Calculated properties

| compound | space group | case | functional | remark | result | expt. |
|---|---|---|---|---|---|---|
| SrRu₂O₆ | P6₃/mcm | - | N12 | without LO-TO splitting | highest optical phonon frequency at Γ 650 cm^-1 | SrRu2O6 (layered hexagonal, Ru honeycomb, P-31m): highest zone-centre phonon = 632.5 cm⁻¹ (powder, 300 K, polarized Raman) |
| RbMgCuTe2 | I-4m2 | +3% uniaxial strain along [110], other dimensions held | OFR2 | - | average electron effective mass 0.19 m_e | - |
| Sc2FeAl4Ge2 | I4/mmm | - | r2SCAN | - | E_f -0.53 eV per atom | - |
| CuSO₄ (copper sulphate) | C2/c | - | LC-ωPBE | - | maximum local spin moment 0.767 μ_B | CuSO4 (CuSO4 type, Pnma): ordered moment = 0.8 μB (for Cu, neutron diffraction) |
| FeSi-type cobalt monosilicide | - | biaxially strained by -3% in the (110) plane | N12 | - | mean atomic volume 10.4 Å3/atom | - |
| La₃SnN₂ | I4/mmm | - | r2SCAN | - | unit cell dimension a 4.891 Å; unit cell dimension c 12.35 Å; mass density 6.333 g/cm3; nearest-neighbor distance averaged over all atoms 2.628 Å; minimum distance from Sn to its nearest neighbors 3.458 Å; maximum distance from Sn to its first-shell neighbors 4.216 Å | - |
| MnRh₅Cu₂ | I4/mmm | biaxially strained by +1.6% in the (100) plane | PBEsol | - | mean atomic volume 13.0 Å3/atom | - |
| Rb₄HfSe₄ | I-42m | - | PBEsol | - | average electron effective mass 0.53 m_e | - |
| Pb₃Si₃N₈ | P-6 | biaxially strained by -0.8% in the (0001) plane | r2SCAN | - | E(ε) − E(0) 1.645 meV per atom; mean biaxial stress (tension positive) -2.079 GPa | - |
| Mg2C | Fm-3m | - | HSE06 | - | calculated Eg (direct) 2.357 eV; harmonic average of the effective mass of holes over crystal directions 0.375 m_e | - |
| Mg₂CoCuO₆ | R3 | - | optPBE-vdW | doubtful: it includes the strain energy of another functional's geometry | E_f -1.60 eV per atom | - |
| Hf₄Nb₄Mo | I4/mmm | uniaxially strained by +1.2% along [100] | optPBE-vdW | - | DOS near EF (about ±0.2 eV) 1.477 states/eV per atom | - |